formula & space group & case & functional & remark & result & experimental value \\
\hline
As4Te3S3 & Cm & - & HSE06+D3 & - & theoretical direct gap E_g,dir 1.376 eV & - \\
UCo2Si2 & Fmmm & - & PBEsol & - & lattice parameter along the a axis 5.418 Å; unit cell dimension b 5.423 Å; c 9.481 Å; mass density 9.824 g/cm3; avg. NN distance r_NN 2.399 Å; shortest Si nearest-neighbour distance 2.261 Å & - \\
Bi4As2Se3 & P-3m1 & +1.5% uniaxial strain along [1-100] & rev-vdW-DF2 & - & E_strain 1.402 meV atom⁻¹; uniaxial stress (tension positive) 1.082 GPa & - \\
GeBrF3 & Cmc21 & pressurized to 3 GPa & optB88-vdW & - & theoretical direct gap E_g,dir 3.137 eV & - \\
Cr2Pd3Pt3 & Fmmm & (100)-layered antiferromagnetic order & r2SCAN & - & net magnetization 0.00 μB per atom & - \\
CH4N2O & P21212 & - & r2SCAN+D3(BJ) & - & m_e* 0.95 mₑ & - \\
rutile-type IrO2 & - & shear strain of +6.75% between the [110] and [001] directions & r2SCAN+rVV10 & - & DOS within ~0.2 eV of E_F 0.473 states/eV per atom; E_strain 17.34 meV atom⁻¹; shearing stress (τ) 7.798 GPa & - \\
IrCo5 & P-62m & - & PBEsol & - & net magnetization 1.32 μB per atom & - \\
GeBi2Te4 & R-3m & R-3m order with 40% unlike pairs & GFN1-xTB (tight binding) & - & atomic volume 28.1 Å³ per atom & GeBi2Te4 (R-3m): volume = 29.61 Å³/atom (diffraction) \\
C6H16CoN10O8 & P-1 & +2.4% equibiaxial strain in (001) & r2SCAN+D3(BJ) & - & maximum spin magnetic moment on a single atom 2.677 μB & - \\
GaCuSO & R3m & - & EV93 & - & m_e* 0.38 mₑ & - \\
Cu4InGaAl2S8 & Amm2 & +1% [100] uniaxial strain & HSE06 & - & theoretical bandgap energy 1.93 eV & - \\
CoFe2Ni9 & P4/mmm & - & PBEsol & - & theoretical bandgap energy 0.00 eV & - \\
CsIBr6 & P-1 & relaxed from P-1 & r2SCAN & - & theoretical bandgap energy 1.95 eV & - \\
CaRuCuSi2 & F222 & ordered, space group F222 & HSE06 & doubtful: it includes the strain energy of another functional's geometry & energy difference ΔE with respect to the I-4m2 ordered configuration -47.15 meV atom⁻¹ & - \\
Fe5Co3 & I4/mmm & - & BLYP & - & net magnetization 2.27 μB per atom & - \\
In6AlP3As4 & R3m & - & r2SCAN & - & atomic volume 21.3 Å³ per atom & - \\
In3Al2As2Sb3 & Cm & - & HSE06 & - & shortest As nearest-neighbour distance 2.481 Å; maximum distance from As to its first-shell neighbors 2.677 Å & - \\
Pb2HgS3 & I4/mmm & - & MACE-MPA-0 (machine-learned potential) & - & C44 7.74 GPa; Poisson's ratio (Voigt–Reuss–Hill average) 0.222; polycrystalline P-wave velocity 2.400 km s⁻¹; transverse elastic wave velocity in the polycrystal 1.434 km s⁻¹; Debye temperature from elastic wave velocities 159.2 K & - \\
Fe7Al & I4/mmm & - & LDA & - & net magnetization 1.54 μB per atom & - \\
CeCuHf2N4 & Cmcm & - & r2SCAN & - & net magnetization 0.08 μB per atom & - \\
Cu4ZnHgSn2Se6Te2 & Cm & +3% [010] uniaxial strain & HSE03 & - & theoretical direct gap E_g,dir 0.204 eV & - \\
CoCuIn & I4mm & - & optB88-vdW & - & DOS within ~0.2 eV of E_F 0.707 states/eV per atom; mean Fermi velocity ⟨v_F⟩ 2.933 10⁵ m/s & - \\
Ti6GeSb & Pm-3 & - & OFR2 & - & formation enthalpy -0.40 eV per atom & - \\
W5Al2C3 & R-3m & - & HSE12s & - & DOS within ~0.2 eV of E_F 0.541 states/eV per atom & - \\
AgBC4N4 & P-43m & - & HSE06 & doubtful & hole effective mass m_h* harmonically averaged over directions 5.069 mₑ & - \\
LaSeF & P63/mmc & (0001) biaxial strain, ε_∥ = +2%, ε_⊥ = 0 & PET-OMat-S (machine-learned potential) & - & E_strain 10.97 meV atom⁻¹; ⟨σ_∥⟩ (tension positive) 3.885 GPa & - \\
La2AsPO8 & I-4 & - & PBEsol & - & atomic volume 12.8 Å³ per atom & - \\
TaSSe & - & sheet & LDA & - & DOS within ~0.2 eV of E_F 0.812 states/eV per atom & - \\
Ir2CoAl4 & P4/mmm & constrained to the Cu2CoAl4 lattice & PBEsol+SOC & - & net magnetization 0.04 μB per atom & - \\
In2GaSe2S & P3m1 & pressurized to 0.5 GPa & r2SCAN+D3(BJ) & - & m_e* 0.14 mₑ & - \\
HfZr3Ni2Ge2Si2 & Cm & -4.5% biaxial strain in the (010) plane & PBEsol & doubtful: the average over energy may be far from the value at the Fermi level itself, and can even change the other way & DOS within ~0.2 eV of E_F 0.456 states/eV per atom & - \\